Calculated properties

PtGe2Se3 in Immm by GGA-PBEsol => density 8.123 g/cm³, mean distance to the nearest neighbour 2.646 Å, lattice constant a 3.867 Å, lattice constant b 5.421 Å, lattice constant c 11.26 Å, mean distance from the Pt site to its 6 nearest neighbours 2.620 Å
CrNbC2 in R-3m by rSCAN => volume 10.2 Å³/atom
ruthenium metal in Fm-3m by RPBE => volume 14.0 Å³/atom; vs lab value: Ru (P63/mmc): volume 13.55 Å³/atom (diffraction)
BaSnZr2O6 in Pmm2, biaxially strained by -1.2% in the (010) plane by MACE-MPA-0 (machine-learned potential) => volume 15.1 Å³/atom
CrTaTe4 in P2/m, uniaxially strained by +2% along [010] by DFT-LDA => density of states within about 0.2 eV of the Fermi level 0.483 states/eV per atom, spin polarisation near the Fermi level 1.88 %, largest spin moment on one atom 2.466 μB
Cu2PI in R-3m by PET-OMat-S (machine-learned potential) => bulk modulus 61 GPa
BaCaTi2O6 in Imm2, biaxially strained by +2% in the (001) plane by GGA-PBEsol => hole mass (harmonic mean over directions) 1.366 m_e, energy relative to the unstrained cell 9.886 meV/atom, mean in-plane stress, positive in tension 6.536 GPa
ordered Ge0.3Si0.7 in Cm, uniaxially strained by -2.4% along [010] by Tersoff (force field) => energy relative to the unstrained cell 5.272 meV/atom, uniaxial stress, positive in tension -3.324 GPa
CoCuIn in P63/mmc by GGA-PBEsol => energy of formation 0.16 eV/atom
TaHfC2 in P4/mmm by revPBE => calculated band gap 0.00 eV
Sr2ZrPbO6 in P4/mmm, on the lattice of Ba2ZrPbO6 by PW91 => calculated band gap 1.19 eV
Ge4SSeTe2, two-dimensional structure, biaxially strained in plane by +2% by rev-vdW-DF2 => electron affinity 3.98 eV
ordered W0.5Mo0.5Se2 in Pmma by PBE+D3(BJ) (remark: without LO-TO splitting) => top optical phonon 338 cm-1
Cd2InAsO2 in I4/mmm by GGA-PBE (remark: doubtful: it includes the strain energy of another functional's geometry) => energy of formation -0.54 eV/atom
layered perovskite strontium orthotitanate by r2SCANh => calculated band gap 3.28 eV; vs lab value: band gap 3.52 eV (powder, 295 K, diffuse reflectance)
L10 NiFe in P4/mmm by DFT-LDA => volume 10.3 Å³/atom; vs lab value: volume 11.49 Å³/atom (diffraction)